Calculated properties

BaSnCuSe<sub>3</sub> (space group P2<sub>1</sub>/m), (010) in-plane biaxial strain of +1% by MACE-MPA-0 (machine-learned potential) -> volume 28.8 Å³/atom
RbMg<sub>4</sub>Sb<sub>3</sub> (space group P4/mmm), under uniaxial strain of +0.5% in the [001] direction by PBE0 -> volume 31.4 Å³/atom
Cd2SeTe (space group R3m) by PET-OMat-S (machine-learned potential) -> volume 33.0 Å³/atom
SrNiCuSi (space group P6<sub>3</sub>mc), under uniaxial strain of +1.6% in the [11-20] direction by DFT-r2SCAN -> volume 19.1 Å³/atom
Ti<sub>3</sub>Mo<sub>5</sub> (space group P4/mmm), (110) in-plane biaxial strain of +2.4% by HSE03 -> volume 15.8 Å³/atom
Au2CoSn (space group F-43m) by DFT-r2SCAN (remark: doubtful) -> volume 17.6 Å³/atom
TiAu<sub>6</sub>Zn (space group P4/mmm) by DFT-HSE06 (remark: doubtful: it relaxed to a cell whose proportions differ from the given one's by over 8%) -> volume 17.2 Å³/atom
Lu<sub>2</sub>S<sub>3</sub> (lutetium(III) sulfide) (space group R-3m) by r2SCAN+D3(BJ) -> volume 25.0 Å³/atom
wolframite-type gallium tantalate, (010) in-plane biaxial strain of +2% by PET-OMAD-S (machine-learned potential) -> volume 10.9 Å³/atom
Cd<sub>2</sub>SnS<sub>3</sub> (space group C2/m), Immm ordered phase by MACE-MPA-0 (machine-learned potential) -> volume 22.3 Å³/atom
BeSe2 (space group Pnnm), at 2 GPa by DFT-HSE06 -> volume 17.1 Å³/atom
Be2SnGePAs3 (space group P1) by PET-OMat-S (machine-learned potential) -> volume 20.9 Å³/atom
C<sub>4</sub>HN<sub>5</sub> (space group P2<sub>1</sub>/c), under an applied pressure of 2 GPa by r2SCAN+D3(BJ) -> volume 11.1 Å³/atom [experiment: C4HN5 (P21/c) at ambient pressure: volume = 12.52 Å³/atom (110 K, diffraction)]
Cs2SiAsP (space group Ima2) by DFT-HSE06 -> volume 35.1 Å³/atom
Cu3SbTe4 (space group I-42m), +3% biaxial strain in the (001) plane by DFT-r2SCAN -> volume 28.5 Å³/atom
CaGaAlSe3Te (space group P1) by DFT-PBEsol -> volume 27.3 Å³/atom
La<sub>3</sub>YSc<sub>2</sub>O<sub>6</sub> (space group C2/m), under uniaxial strain of -0.5% in the [001] direction by DFT-r2SCAN -> volume 19.9 Å³/atom
In3AlSb4 (space group Amm2) by PET-OMAD-S (machine-learned potential) -> volume 33.1 Å³/atom
KBiSSe (space group P2/m) by DFT-PBEsol -> volume 28.1 Å³/atom
C<sub>8</sub>H<sub>7</sub>BrO<sub>2</sub> (space group P-1), under an applied pressure of 6 GPa by r2SCAN+D3(BJ) -> volume 8.3 Å³/atom [experiment: C8H7BrO2 (P-1) at ambient pressure: volume = 10.70 Å³/atom (173 K, diffraction)]
La2ScGaO6 (space group C2/m) by DFT-r2SCAN -> volume 12.5 Å³/atom
SnBr2 (space group Pnma) by r2SCAN+rVV10 -> volume 31.2 Å³/atom
Ti<sub>2</sub>NbWC<sub>3</sub> (space group Cm), (001) in-plane biaxial strain of +2.4% by DFT-PBEsol -> volume 11.8 Å³/atom
Ta2TiSi2C5 (space group P3m1) by SevenNet-0 (machine-learned potential) -> volume 12.3 Å³/atom
AlAgF<sub>6</sub> (space group R-3) by PET-OMAD-S (machine-learned potential) -> volume 12.1 Å³/atom
Ag<sub>2</sub>CuNTe<sub>4</sub> (space group P-42<sub>1</sub>m) by MACE-MPA-0 (machine-learned potential) (remark: doubtful: it relaxed to a cell whose proportions differ from the given one's by over 8%) -> volume 26.7 Å³/atom
ordered YTe<sub>0.5</sub>S<sub>0.5</sub> (space group R3m) by BEEF-vdW -> volume 25.2 Å³/atom
MgPd3 (space group Pmmn) by DFT-PBEsol -> volume 15.0 Å³/atom
Sn3Ge2 (space group Imm2), -1.5% uniaxial strain along [001] by GFN1-xTB (tight binding) -> volume 28.7 Å³/atom
Ti2CoAl3 (space group Cmmm) by MACE-MPA-0 (machine-learned potential) -> volume 15.0 Å³/atom
Pb<sub>4</sub>Sn<sub>3</sub>S<sub>6</sub>Se (space group Cm), under uniaxial strain of -2% in the [010] direction by PET-OMAD-S (machine-learned potential) -> volume 25.1 Å³/atom
CaAgBi (space group P6<sub>3</sub>mc) by DFT-r2SCAN -> volume 26.6 Å³/atom